Formula	Space group	System	Functional	Remark	Result	observed
orthorhombic HTeO3	Pna2_1	-	r2SCAN+D4	-	calculated band gap 3.10 eV	-
rhombohedral Sr4Ti3GeO12	R-3m	-	r2SCAN meta-GGA	-	static relative permittivity ε_r screening a point charge 113.1	-
BZT (Ba3ZnTa2O9)	-	-	HSEsol	-	volume per atom 13.3 Å³/atom	-
hexagonal Ta2NbN3	P-62m	-	r2SCAN meta-GGA	-	magnetic moment 0.00 μB per atom	-
rhombohedral NaRhSeS	R3m	-	r2SCAN+rVV10	-	bulk elastic modulus 68 GPa	-
KCuSc2S4	R3m	-	HSE06 hybrid DFT	-	volume per atom 20.7 Å³/atom	-
GdAgMg8Hg22Te32	Cm	-	HSE06 hybrid DFT	-	calculated band gap 0.90 eV	-
SnGe4Si3	P-43m	(210) surface	r2SCAN meta-GGA	-	surface energy per unit area 1.09 J m⁻²	-
BaLu2S4	Pnma	-	r2SCAN+rVV10	-	magnetic moment 0.00 μB per atom	-
tetragonal ordered Ba6Zn6Zr0.5Ti0.5S14	I4/m	(121) surface	r2SCAN meta-GGA	-	surface energy per unit area 0.58 J m⁻²	-
Rb4AsBr3	P21	-	r2SCAN+rVV10	-	bulk elastic modulus 14 GPa	-
tetragonal BaSm2ZnSe5	I4/mcm	-	r2SCAN+rVV10	4f levels left out	calculated band gap 0.93 eV	-
MnTi4O10	I41/a	-	r2SCAN+U	-	mass per unit volume 4.01 g cm⁻³; energy relative to the most stable decomposition products 26 meV/atom	-
triclinic CsAgHg2Si2Te6	P-1	-	r2SCAN+rVV10	-	calculated direct band gap 1.33 eV	-
trigonal ZnCl2	P-3m1	-	r2SCAN meta-GGA	-	bulk elastic modulus 19 GPa	ZnCl2 (low-pressure phase): bulk modulus 15.1 GPa
MgZn4S5	Pmn21	-	HSE06 hybrid DFT	-	calculated band gap 3.35 eV	-
monoclinic Lu3ScCr6O24	C2	-	r2SCAN meta-GGA	-	mass per unit volume 4.72 g cm⁻³; energy relative to the most stable decomposition products 20 meV/atom; cohesive energy E_c 5.54 eV atom⁻¹	-
tenorite (CuO)	-	-	r2SCAN+U	-	G-modulus 29 GPa; Young's modulus 80 GPa	shear modulus 47 GPa (polycrystal, measured elastic data extrapolated to full density), Young's modulus 125 GPa (polycrystal, measured elastic data extrapolated to full density)
triclinic Mn12P23N	P1	-	r2SCAN meta-GGA	-	mass per unit volume 4.73 g cm⁻³; cohesive energy E_c 3.74 eV atom⁻¹	-
monoclinic Ir8B8I	C2/m	-	r2SCAN meta-GGA	-	volume per atom 15.8 Å³/atom	-
LuScO3	Pnma	-	r2SCAN meta-GGA	-	bulk elastic modulus 182 GPa	-
monoclinic Ta4Ni3Os3Rh2	Pm	(102) surface, without spin polarization	r2SCAN meta-GGA	-	surface energy per unit area 2.96 J m⁻²	-
monoclinic Li3In3SiTe4Se4	P2	-	r2SCAN+rVV10	-	magnetic moment 0.00 μB per atom	-
Zr3Pt2CuInSn2	Imm2	-	r2SCAN meta-GGA	-	magnetic moment 0.00 μB per atom	-
cubic K4Na4Tl3InAl4F24	P-43m	-	r2SCAN+rVV10, for its lowest face	-	surface energy 0.55 J m⁻²	-
orthorhombic ordered Ba0.5Sr0.5SiN2	Cmc2_1	-	G₀W₀@r2SCAN	-	bandgap calculated with G0W0 4.55 eV	-
monoclinic InGaO3	C2/m	-	r2SCAN meta-GGA	-	⟨γ⟩_Wulff 0.95 J m⁻²; Wulff area fraction of the main facet family 47 %; flatness of the Wulff construction 1.92; elongation of the Wulff shape 1.25; degree of sphericity of the equilibrium crystal habit 0.81; formation energy E_f of 5 nm NPs -1.862 eV atom⁻¹	-
orthorhombic MgIn2Te4	Pmn2_1	-	r2SCAN+rVV10	-	mass per unit volume 5.16 g cm⁻³; energy relative to the most stable decomposition products 7 meV/atom; cohesive energy E_c 3.05 eV atom⁻¹	MgIn2Te4 (β-Cu2HgI4 type, I-42m): density 5.39 g/cm³
orthorhombic Mg5RhPd5Bi	Pmmm	-	r2SCAN meta-GGA	-	bulk elastic modulus 106 GPa	-
tetragonal Zr2RuPd2	I4/mmm	-	r2SCAN meta-GGA	-	magnetic moment 0.00 μB per atom	-
Na2Li6Ti12B32I	R-3m	-	r2SCAN meta-GGA	-	volume per atom 10.5 Å³/atom	-
tetragonal AgInGeS4	I-4	Ga at the Ge position (GaGe)	r2SCAN, against HSE06's band edges	-	donor depth below E_c 1.85 eV; acceptor transition level relative to the valence band maximum 0.16 eV; deepest defect transition level, from the nearer of the VBM and CBM 0.16 eV; acceptor-related emission peak energy 1.76 eV; classical capture barrier height in the configuration coordinate diagram 7.94 eV	-